First-principles data

With optB86b-vdW, we obtain for rhombohedral Sb2Te3 (R-3m) an average volume per atom of 32.6 A^3/atom. As measured, Sb2Te3 (R-3m) has a volume of 31.24 Å³/atom (diffraction).
Calculations on Y2Hf2N3 (C2/m) with r2SCAN yield an average volume per atom of 15.1 A^3/atom.